[PBEsol] rock-salt lead(II) telluride: ΘD (elastic) = 186.1 K [experiment: Debye temperature = 168 K (rocksalt, single crystal, calorimetric, thermal relaxation calorimetry)]
[PBEsol] AlAg in No. 141: ΘD (elastic) = 188.8 K
[PBEsol] InAuCuSb in P3m1: ΘD (elastic) = 221.6 K
[PBEsol] TaHfC2 in No. 123: ΘD (elastic) = 584.0 K
[PBEsol] titanium monoaluminide in No. 10: ΘD (elastic) = 528.0 K
[r2SCAN] TaMoN in P3m1: ΘD (elastic) = 385.7 K
[PBEsol] Sn2CuAu in No. 164: ΘD (elastic) = 217.5 K
[PBEsol] SnSi3 in P3m1, -1.6% biaxial strain in the (0001) plane: ΘD (elastic) = 384.4 K
[PBEsol] MgCd2Te3 in P3m1: ΘD (elastic) = 165.8 K